Calculated properties

Crystal  Symmetry  System  measured  Theory  Remark  Result
ordered Hf0.5Zr0.5N  P-6m2  biaxial ε∥ = +1.5%, (10-10) plane  -  DFT-r2SCAN  doubtful  mean magnitude of the group velocity on the Fermi surface 4.731 10⁵ m/s
ordered Cd0.75Zn0.25Se  Cm  -  -  HSE06@PBE  -  calculated band-gap energy 1.6 eV
SrGeN2  P4/nmm  -  -  revTPSS  doubtful  near-Fermi-level density of states (DOS, window half-width ≈ 0.2 eV) 0.162 states/eV per atom
FeMnO3  R3c  pressurized to 6 GPa  -  PBE+U  -  net magnetic moment μ 1.7 μB per atom
Re3MoS4Te4  R3m  biaxial ε∥ = +3%, (0001) plane  -  SevenNet-l3i5 (machine-learned potential)  -  volume 23 A^3/atom
In4BSb5  R3m  -  -  PET-OMat-S (machine-learned potential)  -  C44 18.08 GPa; ν_VRH 0.322; HV (empirical estimate) 2.566 GPa; longitudinal sound velocity vl (polycrystalline) 3.440 km/s; polycrystalline transverse sound velocity 1.764 km/s; Debye temperature derived from elastic moduli 183.8 K
MnAu2SiO4  Pc  -  -  PBE+U  -  maximum local spin moment 4.610 Bohr magnetons
ordered ZnS0.5Te0.5  P3m1  ordering with P3m1 symmetry, 12% of pairs unlike  -  DFT (LDA)  -  energy measured from that of the P3m1 ordering with an unlike-pair fraction of 25% -1.239 meV per atom
PtNb3Si4  Pm  -  -  DFT-r2SCAN  doubtful: it includes the strain energy of another functional's geometry  heat of formation -0.4 eV atom⁻¹
Ge2Si  C2/m  pressurized to 2 GPa  -  GW (G₀W₀@PBEsol)  -  calculated smallest valence-to-conduction band gap at the same k-point 1.467 eV
WTiO5  Amm2  biaxial ε∥ = -1.2%, (001) plane  -  PET-OMAD-S (machine-learned potential)  -  elastic strain energy 5.971 meV per atom; mean in-plane normal stress in the tension-positive convention -6.285 GPa
tetragonal YPO4  -  +4.5% shear, axes [100] and [001]  -  DFT-r2SCAN  -  softest optical mode frequency at q = 0 (negative if unstable) 114.8 cm-1
YTaO4  Cmmm  -  YTaO4 (P2/c): Young's modulus = 182 GPa (film, nanoindentation)  DFT-PBEsol  -  direction-averaged hole mass mh (harmonic mean) 2.303 m0; GH 80.07 GPa; E_Hill 210.1 GPa; ν_VRH 0.312; longitudinal sound velocity vl (polycrystalline) 6.454 km/s
CrNbW2N4  P3m1  biaxial ε∥ = -1%, (0001) plane  -  CHGNet 0.3.0 (machine-learned potential)  -  elastic strain energy 3.004 meV per atom; mean in-plane normal stress in the tension-positive convention -4.479 GPa
wurtzite AlSb  P63mc  +2% biaxial strain in the (10-10) plane, other dimensions held  -  DFT-PBE  -  softest optical mode frequency at q = 0 (negative if unstable) 50.67 cm-1
ordered CaHf0.5Zr0.5S3  R3  -  -  DFT-PBE  -  lattice parameter along the a axis 6.798 Å; cell length c 17.93 Å; density 3.765 g/cm3; ⟨dNN⟩ 2.604 Å; minimum first-shell coordination distance d_min of Ca 2.731 Å; largest Ca–ligand distance in the first coordination shell 2.919 Å
ordered Hf0.8Zr0.2C  I4/mmm  biaxial ε∥ = -0.75%, (001) plane  -  PET-OMat-S (machine-learned potential)  -  elastic strain energy 2.427 meV per atom; mean in-plane normal stress in the tension-positive convention -4.169 GPa
NiCaC2O6  R-3  -  -  DFT-r2SCAN  -  maximum local spin moment 1.720 Bohr magnetons
SiO2  P6_222  biaxial ε∥ = +1.2%, (0001) plane  unstrained SiO2 (P6222): volume = 13.23 Å³/atom (diffraction)  PET-OMAD-S (machine-learned potential)  -  volume 14 A^3/atom
Ga3P2As  P-4m2  +0.75% uniaxial strain along [100]  -  DFT-PBEsol  -  calculated band-gap energy 1.2 eV
HgGeS2  -  2D sheet  -  DFT-PBEsol  doubtful  electron affinity 5.6 eV
Ga2InN3  R3  biaxial ε∥ = -2.4%, (0001) plane  -  PBE0@PBE  -  calculated smallest valence-to-conduction band gap at the same k-point 2.440 eV
AlMnNaF6  P321  -  -  PBE+U  -  net magnetic moment μ 0.6 μB per atom
AlCu2Ni  R-3m  -  -  PET-OMat-S (machine-learned potential)  -  GH 52.56 GPa; E_Hill 139.9 GPa; C11 204.7 GPa; C12 100.0 GPa; C13 94.27 GPa; C33 256.1 GPa
GeBiSbTe4  -  sheet, +1.5% uniaxial strain along a shortest lattice vector  -  DFT-PBEsol  -  elastic strain energy 1.247 meV per atom; uniaxial stress as force per unit width (positive for tension) 1.235 N/m
Mn2Fe3Ni5  P2/m  -1.5% biaxial strain in the (001) plane  -  DFT-PBE  -  lattice parameter along the a axis 6.146 Å; b 2.559 Å; cell length c 7.541 Å; density 8.241 g/cm3; ⟨dNN⟩ 2.492 Å; minimum first-shell coordination distance d_min of Ni 2.483 Å
C16 NiZr2  -  uniaxially strained by -4.5% along [100]  unstrained NiZr2 (I4/mcm): volume = 18.32 Å³/atom (diffraction)  EAM (force field)  -  volume 18 A^3/atom
CdZnIn4O8  F-43m  -1% biaxial strain in the (110) plane  -  DFT-PBEsol  -  calculated smallest valence-to-conduction band gap at the same k-point 1.177 eV
ordered In0.5Ga0.5N  P3m1  biaxial ε∥ = -3%, (11-20) plane  -  DFT-PBE  -  relative change in the (11-20) interplanar spacing 2.620 %
Ca2RhO4  Cmce  -  -  DFT-PBEsol  -  heat of formation -2.1 eV atom⁻¹
SnSe2  -  2D sheet, -1.2% in-plane biaxial strain  -  HSE06@PBE  -  calculated smallest valence-to-conduction band gap at the same k-point 1.745 eV
Ru3Mn  R-3m  lattice fixed to that of MnFe3  -  DFT-PBEsol  -  calculated band-gap energy 0.0 eV